Calculated properties

## Dy2CuGa in P4/mmm, -0.75% uniaxial strain along [001]
SevenNet-l3i5 (machine-learned potential) results
remark: not the ground state
volume: 22 A^3/atom

## ZnNi3S4 in P-43m
HSEsol results
computed E_gap: 0.0 eV

## Al3Co4Nb in P4/mmm, tetragonal
MACE-MPA-0 (machine-learned potential) results
formation enthalpy: -0.5 eV per atom

## pseudobrookite-type Ti2MgO5
PBEsol results
volume: 11 A^3/atom
experiment: volume = 11.37 Å³/atom (diffraction)

## BiSe2 in R-3m, rhombohedral
rVV10 results
density of states within about 0.2 eV of the Fermi energy: 0.987 states/eV per atom

## Au5AgPd2Hf4 in I4mm, tetragonal, I4mm-type order, 50% pairs of dissimilar atoms
MACE-MPA-0 (machine-learned potential) results
energy relative to the I4mm ordering with 40% unlike pairs: -2.344 meV per atom

## ordered Cd0.5Zn0.5Se0.5Te0.5 in R3m, rhombohedral, at the lattice parameters of MgZnSeTe
PBEsol0 results
computed E_gap: 1.5 eV

## Bi2Se3 in P31c, trigonal, (10-10) in-plane biaxial strain of -1%
PBEsol+D3(BJ) results
remark: doubtful
hole eff. mass (directional harmonic avg.): 0.680 m0
experiment: unstrained Bi2Se3 (R-3m): hole mass = 0.12 m_e

## Hg2GePbP4 in I-4, tetragonal
PBEsol results
formation enthalpy: 0.1 eV per atom

## Cu2Au8Mn in C2/m, monoclinic, (100) in-plane biaxial strain of +0.75%
PBEsol+DMFT results
computed E_gap: 0.0 eV

## MgSnPbSe3 in I4mm, tetragonal
r2SCAN results
hole eff. mass (directional harmonic avg.): 0.204 m0

## LuSb2O4Cl in P4/mmm, tetragonal
PBEsol results
volume: 15 A^3/atom

## BeHgMgS3 in P3m1, trigonal
HSE06@PBE results
computed minimum direct band gap: 2.050 eV

## LuTaO4 in Cmc21, +2% uniaxial strain along [001]
PBEsol results
computed minimum direct band gap: 3.785 eV

## Ag5Pd3Al in Imm2
r2SCAN results
length of lattice vector a: 3.880 Å
unit-cell parameter b: 8.742 Å
unit cell dimension c: 8.546 Å
density: 10.15 g/cc
mean NN distance: 2.733 Å
shortest Al nearest-neighbour distance: 2.662 Å

## AlCoSc3 in P6_3/mmc, hexagonal
r2SCAN results
density of states within about 0.2 eV of the Fermi energy: 0.826 states/eV per atom